DFT results

ZrRu3C (Pm-3m), Na substituting for Zr, 1 in 8 by OFR2 (remark: doubtful: it includes the strain energy of another functional's geometry) -> substitution energy 3.5 eV
BaCu<sub>2</sub>Ga<sub>5</sub> (Immm, #71), Ni<sub>Cu</sub> defect, 1 in 8 by GGA-PBEsol -> substitution energy -0.6 eV
HfPd<sub>9</sub>Sn<sub>2</sub> (P4/mmm, #123) by GGA-PBEsol -> DOS near E<sub>F</sub> (about ±0.4 eV) 0.264 states/eV per atom
HfCo<sub>2</sub>Ga (P4/mmm, #123) by rVV10 (remark: doubtful: the average over energy may be far from the value at the Fermi level itself, and can even change the other way) -> DOS near E<sub>F</sub> (about ±0.4 eV) 0.727 states/eV per atom
MgLaYAg (P4mm, #99) by SevenNet-0 (machine-learned potential) (remark: without LO-TO splitting) -> highest Γ-point phonon frequency 154 cm⁻¹
ordered In<sub>0.2</sub>Al<sub>0.8</sub>P (I-4m2, #119), Al<sub>In</sub><sup>0</sup> defect, 50-atom cell, from the pure elements by GGA-PBEsol -> defect formation enthalpy ΔH<sub>f</sub> -0.8 eV
Y<sub>3</sub>InO<sub>6</sub> (R-3, #148) by r²SCAN -> calculated largest gap near E<sub>F</sub> 4.231 eV, calculated gap between the highest occupied and lowest unoccupied levels 4.231 eV [measured: Y1.5In0.5O3 (alloy, Ia-3): band gap = 4.7 eV (film, UV-vis transmission)]
Hf<sub>2</sub>MnCo<sub>3</sub> (P6<sub>3</sub>/mmc, #194), Nb<sub>Hf</sub> defect, 1 in 12 by MACE-MPA-0 (machine-learned potential) (remark: not the ground state) -> substitution energy 0.5 eV
TiSn<sub>3</sub>S<sub>7</sub>Se (R3m, #160), S<sub>i</sub><sup>0</sup> defect, 24-atom cell by HSE (remark: doubtful: the cell, or its vacuum, may be too small for this result) -> calculated largest gap near E<sub>F</sub> 0.939 eV, calculated gap between the highest occupied and lowest unoccupied levels 0.939 eV
MgHf2Ni4Al (P-3m1) by GGA-PBEsol -> lowest zone-center optical phonon frequency (negative if imaginary) 97.87 cm⁻¹
Co<sub>2</sub>N (P-31m, #162), (11-20) slab, 9.3 Å film by PET-OMat-S (machine-learned potential) -> surface formation energy 1.6 J m⁻²
Ti<sub>3</sub>Al (I4/mmm, #139) by r²SCAN -> DOS near E<sub>F</sub> (about ±0.4 eV) 1.001 states/eV per atom